Formula	Space group	Case	observed	Method	Remark	V/N [Å^3/atom]
fcc Cu	-	at 4 gigapascals	Cu (Fm-3m) at ambient pressure: volume 11.81 Å³/atom (diffraction)	PET-OMat-S (machine-learned potential)	-	11
Ni2GeSi	Pmm2	-	-	r2SCAN	-	12
HfZr₂TiSi₄	Pmm2	-	-	MACE-MPA-0 (machine-learned potential)	-	17
alpha-Hg₂MoO₄	-	-	-	rev-vdW-DF2	-	17
HfSnS3Se	P3m1	+2.4% uniaxial strain along [1-100]	-	rev-vdW-DF2	-	24
ReMo3S8	P-6m2	-	-	GFN1-xTB (tight binding)	doubtful: it relaxed to a cell whose proportions differ from the given one's by over 8%	18
Ga₂Al₂NP₃	Fmm2	-	-	PET-MAD-S 1.6 (machine-learned potential)	-	18
Ti2N2ClBr	Pmm2	-	-	SevenNet-0+D3(BJ) (machine-learned potential)	-	17
open-framework Si (Si24)	Cmcm	-	Si (Fd-3m): volume 20.02 Å³/atom (300 K, diffraction)	r2SCAN+rVV10	-	22
In₄N₃P	P3m1	-	-	PBEsol	-	18
Cs₂SnI₆ double perovskite	-	-	volume 43.67 Å³/atom (293 K, diffraction)	PBEsol	-	43
Li3TaAs2Cl2	Fmm2	at 3 GPa	-	PET-MAD-S 1.6 (machine-learned potential)	-	17
TiNbSi2	Cmmm	-2.4% biaxial strain in the (001) plane	-	PBE	-	15
In₂Ga₅As₇	Cm	Cm-type order, 48% pairs of dissimilar atoms	-	PBE	-	25
MnCo	Pm-3m	-1.5% biaxial strain in the (111) plane	-	SCAN	-	11
GaAlP2	P-4m2	-	-	WC	-	20
ordered In₀.₅Ga₀.₅As	P3m1	-	-	PBEsol	-	25
In4P2AsSb	P-4m2	at 6 GPa	-	PBE+D4	-	26
ordered Si₀.₅Ge₀.₂₅Sn₀.₂₅	P4̄m2	+2.4% isotropic strain within the (001) plane	-	PET-OMat-S (machine-learned potential)	-	26
SnSi₁₁	R3	-	-	GFN1-xTB (tight binding)	-	23
SrIn₂SbP	P6₃mc	uniaxial strain ε = +0.5% along [0001]	-	PBE	-	31
B20 MnSi	-	+0.5% isotropic strain within the (001) plane	unstrained MnSi (P213): volume 11.82 Å³/atom (diffraction)	PBEsol	-	11
ordered Zr₀.₅Ti₀.₅O₂	I4̄m2	uniaxial strain ε = -1.2% along [110]	-	PET-OMAD-S (machine-learned potential)	-	13
Pt₂GePb	Pmn2₁	-	-	PET-OMat-S (machine-learned potential)	-	19
WMo2C3	P-6m2	-	-	PBE	-	10
TiVCr₂C₂	P4mm	-	-	SevenNet-0 (machine-learned potential)	-	11
ScAl	Fd3̄m	-	-	WC	-	19
HfNbN2	P-3m1	-	-	SevenNet-0 (machine-learned potential)	-	11
BaSr₂Ru₃O₉	P4/mmm	uniaxial strain ε = -3% along [100]	-	MACE-MPA-0 (machine-learned potential)	-	13
YSc₃InN₅	Imm2	-	-	PBEsol	-	12
Ba₂TiSnO₆	P4/mmm	+0.8% isotropic strain within the (100) plane	-	rigid-ion Morse (force field)	-	14
SrPt2	Fd-3m	-	-	PET-OMat-S (machine-learned potential)	-	20